At the rMS-RPBEl level, KCrTe$_2$ [R-3m, #166] shows a maximum spin magnetic moment on a single atom of 3.286 μ_B.

According to HSE, a (010) slab of Ag$_2$Cu$_2$TeO$_6$ [C2/m, #12] (slab thickness = 8.8 Å) (remark: not the ground state) has a maximum spin magnetic moment on a single atom of 0.738 μ_B.

At the rVV10 level, CaRuO4 [I41/amd] shows a maximum spin magnetic moment on a single atom of 0.998 μ_B.

At the r2SCAN+rVV10 level, In$_2$CrMnO$_6$ [P1, #1] shows a maximum spin magnetic moment on a single atom of 3.490 μ_B.

According to r²SCAN, Re substituting for Y in fergusonite YNbO4 [C2/c] (1 in 8) (remark: doubtful: two programs disagree under PBEsol) has a maximum spin magnetic moment on a single atom of 1.254 μ_B.

At the r²SCAN level, a neutral Va$_\text{Cu}$ center in SrCuF$_4$ [I4/mcm, #140] (calculated in a cell of 24 atoms) shows a maximum spin magnetic moment on a single atom of 1.226 μ_B.

At the LDA level, CuSeO$_4$ (copper selenate) [C2/c, #15] shows a maximum spin magnetic moment on a single atom of 0.582 μ_B. Measurements on CuSeO4 (Pnma) find an ordered moment of 0.9 μB (for Cu, give or take 0.1, at 7.2 K, by neutron diffraction, on a powder).

At the GGA-PBEsol level, a (11-20) slab of RbIrPoO$_6$ [P312, #149] (slab thickness = 5.5 Å) shows a maximum spin magnetic moment on a single atom of 0.064 μ_B.

At the GGA-PBEsol level, Ca$_5$CoO$_6$ [C2/m, #12] shows a maximum spin magnetic moment on a single atom of 2.545 μ_B.

According to HSE, Co$_3$Ag$_2$ [P3m1, #156] has a maximum spin magnetic moment on a single atom of 2.223 μ_B.

According to SOGGA, Sc2CoGa [Fm-3m] (remark: not the ground state; doubtful) has a maximum spin magnetic moment on a single atom of 0.312 μ_B.

At the optB86b-vdW+U level, CaMnGe$_2$O$_7$ [C2, #5] shows a maximum spin magnetic moment on a single atom of 3.013 μ_B.

According to optB88-vdW, a neutral Va$_\text{Ga}$ center (site 3 of 3) in Ga$_3$Al$_3$P$_4$As$_2$ [Cm, #8] (calculated in a cell of 36 atoms) has a maximum spin magnetic moment on a single atom of 0.201 μ_B.

According to LDA, MgMnF$_4$ [P2$_1$/c, #14] has a maximum spin magnetic moment on a single atom of 4.848 μ_B.

According to HSE, the (100) surface of Sr2NiO3Cl [P4/nmm] (3.8 Å film) has a maximum spin magnetic moment on a single atom of 0.956 μ_B.

According to TPSS, Mg$_2$ZnCoF$_8$ [P-1, #2] has a maximum spin magnetic moment on a single atom of 2.708 μ_B.